[HSE] (112̄0)-oriented LiBaP surface (space group P6̄m2, #187), d_slab = 8.7 Å: theoretical Eg (direct) = 1.136 eV
[HSE] Na3Ba3As2Bi (space group P-62m), (10-10) surface, 7.1 Å film: theoretical Eg (direct) = 0.518 eV
[HSE] (0 1 0)-oriented ordered Ga₀.₂Al₀.₈As₀.₄Sb₀.₆ surface (space group Cm, #8), d_slab = 6.3 Å: theoretical Eg (direct) = 0.914 eV
[HSE] CdZn2O3 (space group I-4m2), (100) surface, 9.9 Å film: theoretical Eg (direct) = 1.990 eV
[TM] (112̄0)-oriented Ga₂BP₃ surface (space group P3m1, #156), d_slab = 3.6 Å: theoretical Eg (direct) = 1.906 eV
[HISS+SOC] La2OSe2 (space group Cmc21), (100) surface, 4.2 Å film: theoretical Eg (direct) = 3.966 eV
[HSE] (0 1 0)-oriented YAlN₂ surface (space group Pna2₁, #33), d_slab = 14.0 Å: theoretical Eg (direct) = 3.062 eV
[r²SCAN] La2O3 (space group R-3c), (0001) surface, 10.3 Å film: theoretical Eg (direct) = 2.359 eV [measured: La2O3 (C-form, Ia-3): optical gap = 5.6 eV (film, onset of strong absorption, UV absorption edge)]
[HSE] La2OS2, (010) film, about 8 Å thick (on the ordered crystal's own axes), with Te for the outermost S: theoretical Eg (direct) = 1.338 eV
[HSEsol] PbAl2ZrO6 (space group P-3m1), (10-10) surface, 11.9 Å film: theoretical Eg (direct) = 3.065 eV
[HSE] BeZn₃Se₄ (space group I4̄2m, #121): theoretical Eg (direct) = 2.968 eV
[HSE] (112̄0)-oriented PdZnF₆ surface (space group R3̄, #148), d_slab = 5.0 Å: theoretical Eg (direct) = 3.700 eV
[HSEsol] Rb₂Sb₂Al₂O₇ (space group P3̄m1, #164): theoretical Eg (direct) = 4.716 eV
[HISS] CdGa2HfO6 (space group P-3m1): theoretical Eg (direct) = 3.628 eV
[r2SCAN+D4] CdHg4Se2Te3 (space group I-4m2), (100) surface, 9.0 Å film: theoretical Eg (direct) = 0.859 eV
[r2SCAN+D4] (1 0 0)-oriented ordered Hg₀.₅Zn₀.₅Se surface (space group Pna2₁, #33), d_slab = 14.3 Å: theoretical Eg (direct) = 1.061 eV
[r²SCAN] (0 1 0)-oriented CsHgBrI₂ surface (space group P2₁/m, #11), d_slab = 10.1 Å: theoretical Eg (direct) = 2.519 eV
[HSE] Rb₂H₂Te (space group C2/c, #15): theoretical Eg (direct) = 3.931 eV
[HSE] Fr₂RbLuF₆ (space group Fm3̄m, #225): theoretical Eg (direct) = 7.703 eV
[r²SCAN] (112̄0)-oriented Li₆NCl₃ surface (space group P3̄m1, #164), d_slab = 5.4 Å: theoretical Eg (direct) = 1.999 eV
[r2SCAN+SOC] (1 0 0)-oriented SrO₃ surface (space group Aea2, #41), d_slab = 11.7 Å: theoretical Eg (direct) = 2.853 eV
[HSE] NaHClBr (space group Cm, #8): theoretical Eg (direct) = 5.759 eV
[OFR2] Li₂PtO₃ (space group C2/m, #12): theoretical Eg (direct) = 2.066 eV [measured: band gap = 2.3 eV (UV-visible reflectance)]
[r2SCAN+rVV10] (1 0 0)-oriented LaVO₄ surface (space group P4/nbm, #125), d_slab = 5.7 Å: theoretical Eg (direct) = 3.637 eV
[HSEsol] (112̄0)-oriented ordered Cd₀.₂₅Hg₀.₅Zn₀.₂₅S surface (space group P3m1, #156), d_slab = 4.0 Å: theoretical Eg (direct) = 2.756 eV
[HSE] ordered TlCl₀.₆Br₀.₄ (space group C2/m, #12): theoretical Eg (direct) = 3.167 eV
[HSE] K2CdCl4 (space group C2/m): theoretical Eg (direct) = 5.333 eV
[HSE] CaLaAsSe (space group R3m), (11-20) surface, 6.4 Å film: theoretical Eg (direct) = 0.850 eV
[sX-LDA] (112̄0)-oriented ordered LiBa₀.₅Ca₀.₅P surface (space group P3̄m1, #164), d_slab = 11.0 Å: theoretical Eg (direct) = 1.294 eV
[HSE] CaGa2SiN4 (space group I-42m), (100) surface, 12.3 Å film: theoretical Eg (direct) = 1.493 eV
[r²SCAN] InGaSb2 (space group Pmn21), (110) surface, 8.7 Å film: theoretical Eg (direct) = 0.880 eV [measured: bulk Ga0.5In0.5Sb (alloy, F-43m): band gap = 0.34 eV]
[GW (G0W0 from r2SCAN)] (0 0 1)-oriented Ca₂BiF surface (space group P2₁/c, #14), d_slab = 6.9 Å: theoretical Eg (direct) = 2.387 eV